Co3FeSe4S4 (C2/m) / rVV10 / mean density of states in a window of roughly ±0.4 eV centred on EF 0.857 states/eV per atom / spin polarization around the Fermi energy -16.98 % / highest spin magnetic moment among all atomic sites 1.570 Bohr magnetons
monoclinic TaV5O12 (tantalum vanadium oxide) (C2/m, no. 12) / DFT (PBEsol) / net magnetization 0.33 μB/atom
hexagonal Zr2Si (zirconium silicide) (P6_3/mmc, no. 194) / OFR2 / V/N 18.6 Å^3/atom [experiment: Zr2Si (I4/mcm): volume 19.39 Å³/atom (diffraction)]
Al4N2PSb (R3m) / rev-vdW-DF2 / V/N 16.3 Å^3/atom
rhombohedral Tl2PbMo2O8 (thallium lead molybdenum oxide) (R-3m, no. 166) / AM05 (remark: doubtful) / hole eff. mass (directional harmonic avg.) 1.270 m_e
tetragonal Ba2FeF6 (barium iron fluoride) (I4/mmm, no. 139) / DFT (PBEsol) / mean density of states in a window of roughly ±0.2 eV centred on EF 0.512 states/eV per atom / spin polarization around the Fermi energy -100 % / highest spin magnetic moment among all atomic sites 3.311 Bohr magnetons [experiment: ordered moment 3.46 μB (for Fe, 4.2 K)]
triclinic C10H14O4Pt (P-1, no. 2), -2.4% (001) biaxial strain / HLE17 / theoretical minimum direct energy gap 2.777 eV
orthorhombic MoVTaZrS8 (Pmm2, no. 25) / r2SCAN+D3(BJ) (remark: doubtful) / mean density of states in a window of roughly ±0.4 eV centred on EF 0.393 states/eV per atom / highest spin magnetic moment among all atomic sites 0.991 Bohr magnetons
triclinic C6H10INPbS2 (P-1, no. 2) / vdW-DF3-opt1 / hole eff. mass (directional harmonic avg.) 2.164 m_e
tetragonal TiW intermetallic (P4_2/mmc, no. 131) / r2SCAN-L (remark: doubtful: it includes the strain energy of another functional's geometry) / ΔE relative to the Fd-3m configuration 6.055 meV/atom
Ba2HfTaO6 (P4/mmm), +2% biaxial strain in the (110) plane / MACE-MPA-0 (machine-learned potential) / energy relative to the unstrained structure 10.38 meV/atom / half-trace of the in-plane stress tensor (compression negative) 5.508 GPa
tetragonal MnCo2Pt9 intermetallic (P4/mmm, no. 123) / LDA (VWN) / mean density of states in a window of roughly ±0.4 eV centred on EF 1.254 states/eV per atom / spin polarization around the Fermi energy -30.17 % / highest spin magnetic moment among all atomic sites 3.680 Bohr magnetons
orthorhombic Mn2Co3PtNi2 intermetallic (Pmm2, no. 25) / DFT (PBEsol) / frequency of the lowest Γ-point optical mode (negative values denote imaginary frequencies) 133.3 cm⁻¹
tetragonal ordered CsO4I0.5Br0.5 (I-4m2, no. 119) / MACE-MPA-0+D3(BJ) (machine-learned potential) / formation energy -0.86 eV atom⁻¹
tetragonal AgInGa5 intermetallic (P4/mmm, no. 123), +2.4% (110) biaxial strain / r2SCAN-L / mean density of states in a window of roughly ±0.2 eV centred on EF 0.364 states/eV per atom
trigonal Sn3Nb2SSe9 (P3m1, no. 156), biaxially strained by +4.5% in the (0001) plane, cell otherwise fixed / rev-vdW-DF2 / theoretical VBM–CBM gap 0.00 eV